We ran PW91 on Li3As (space group Fm-3m) and found that its VRH Poisson's ratio is 0.173, its longitudinal acoustic velocity (polycrystalline average) is 5.360 km s⁻¹, its speed of sound (shear waves, polycrystal) is 3.370 km s⁻¹ and its Debye temperature from elastic constants is 451.6 K.
When KFeSi2O6 (space group C2/c) is calculated with r2SCAN, the magnetic moment per atom is 0.00 μB/atom.
When YInN2 (yttrium indium nitride) (space group P4/nmm, #129) is calculated with r2SCAN, the me* is 0.32 m_0.
When VWSi4 (vanadium tungsten silicide) (space group C2/m, #12) is calculated with LDA, the DOS within ~0.2 eV of EF is 0.331 states/eV per atom.
When the La-Pd-Ru-Sn compound LaPdRuSn2 (space group I-4m2, #119) (uniaxial [001] strain of +1.6%) is calculated with PBEsol, the cell volume per atom is 21.9 Å3/atom.
We ran revPBE on V4HCl (space group P-1, #2) and found that its cell volume per atom is 12.4 Å3/atom.
We ran PBEsol on MgCdAlGa3S8 (space group R3m, #160) and found that its cell volume per atom is 19.5 Å3/atom.
When YLuCl6 (yttrium lutetium chloride) (space group C2, #5) (uniaxial [100] strain of +1%) is calculated with PBE+D3(BJ), the E_strained − E_unstrained is 0.190 meV/atom and the uniaxial tensile stress (negative in compression) is 0.207 GPa.
When MgFeO2 (magnesium iron oxide) (space group Pmmm, #47) (under biaxial strain of +1% in the (001) plane, other dimensions fixed) is calculated with LDA, the magnetic moment per atom is 0.00 μB/atom.
When Li3CuB4C4 (space group P2/m, #10) is calculated with PBEsol0 (remark: doubtful: the step to a band edge, which was taken from another method's bands, may not hold here), the computed Eg^dir is 1.375 eV.
We ran PBE+U on ilmenite TiFeO3 (space group R-3) and found that its magnetic moment per atom is 0.00 μB/atom.
We ran rVV10 on WMo3Se2Te6 (space group P3m1) (+1.5% uniaxial strain along [0001]) and found that its E_strained − E_unstrained is 0.791 meV/atom and its uniaxial tensile stress (negative in compression) is 0.648 GPa.
When ZrTa2VN4 (zirconium tantalum vanadium nitride) (space group Cmmm, #65) (P = 3 GPa) is calculated with PBE, the DOS within ~0.2 eV of EF is 0.474 states/eV per atom and the spin polarisation near the Fermi level is 5.02 %.
When wurtzite SiGe (space group P63mc) (+3% biaxial strain in the (0001) plane) is calculated with rSCAN, the computed band gap Eg is 0.22 eV. As measured, Si0.5Ge0.5 (alloy, amorphous) has an optical gap of 1.45 eV (film, hydrogenated a-Si,Ge:H, about 50 at.% Ge, glow discharge, Tauc plot).
When chalcopyrite magnesium silicon nitride is calculated with MACE-MPA-0 (machine-learned potential), the formation energy from the elements is -1.20 eV atom⁻¹.
We ran r2SCAN on YIn2BN4 (space group I4/mmm, #139) and found that its me* is 0.10 m_0.
We ran r2SCAN on ZnTe (space group F-43m) (remark: without LO-TO splitting) and found that its ω_max(Γ) is 176 cm⁻¹. Experimentally, it has a highest zone-centre phonon of 176.8 cm⁻¹ (inelastic neutron scattering at room temperature).
When cubic perovskite STO (under biaxial strain of +4.5% in the (001) plane, other dimensions fixed) is calculated with rigid-ion Morse (force field) (remark: without LO-TO splitting), the ω_max(Γ) is 629 cm⁻¹. When unstrained SrTiO3 (cubic perovskite, Pm-3m) is measured, the highest zone-centre phonon is 546 cm⁻¹ (earlier experimental reports).
When the Mn-Fe-Pt-Ni compound MnFePtNi5 (space group Pmmm, #47) is calculated with SevenNet-0 (machine-learned potential) (remark: without LO-TO splitting), the ω_max(Γ) is 265 cm⁻¹.
We ran PET-OMat-S (machine-learned potential) on the Co-Pt-Pd-Ni compound CoPtPdNi (space group Pmmm, #47) and found that its cell volume per atom is 13.3 Å3/atom.
We ran r2SCAN on GeZr3O8 (space group C222) and found that its formation energy from the elements is -3.16 eV atom⁻¹.
When La4ZrSi2O12 (space group R-3) (-2.4% biaxial strain in the (0001) plane) is calculated with HSE06@PBE, the computed band gap Eg is 6.11 eV.
When MnAuP (manganese gold phosphide) (space group P-62m, #189) is calculated with PBEsol, the formation energy from the elements is 0.13 eV atom⁻¹.
We ran PBEsol on SrIn2As2 (strontium indium arsenide) (space group P63/mmc, #194) (uniaxial [11-20] strain of -3.6%) (remark: without LO-TO splitting) and found that its ω_max(Γ) is 210 cm⁻¹.
When orthorhombic MgGeN2 (space group Pna21) (-3% biaxial strain in the (001) plane) is calculated with PBE+D3(BJ), the cell volume per atom is 11.5 Å3/atom.
When Zn4ZrSb2As2 (space group P4/mmm, #123) is calculated with r²SCAN+SOC, the DOS within ~0.2 eV of EF is 0.270 states/eV per atom.
We ran PBE on CoAgSnSb (space group Pmn21) and found that its cell volume per atom is 19.8 Å3/atom.
When WMoS2Se2 (space group P-6m2, #187) (uniaxial [1-100] strain of -0.75%) is calculated with PBE+D3(BJ), the average lateral strain is 0.132 %.
We ran PET-OMat-S (machine-learned potential) on LiMn4O8 (lithium manganese oxide) (space group R-3m, #166) (uniaxial [0001] strain of +1%) and found that its cell volume per atom is 11.6 Å3/atom. When unstrained LiMn4O8 (P213) is measured, the volume is 10.42 Å³/atom (293 K, diffraction).
We ran PBEsol on TiO2 (space group Pbcn) (on the lattice of GeO2) and found that its speed of sound (shear waves, polycrystal) is 4.421 km s⁻¹ and its Debye temperature from elastic constants is 706.8 K. In experiments on unstrained TiO2 (rutile, P42/mnm), the transverse speed of sound is 5400 m/s (average value) and the Debye temperature is 726 K.
When L12 Ni3Ge is calculated with PBE, the K0 is 193 GPa.
We ran PBE+U on Mg2MnFe2O5 (magnesium manganese iron oxide) (space group P1, #1) and found that its largest atomic spin magnetic moment is 4.570 μ_B.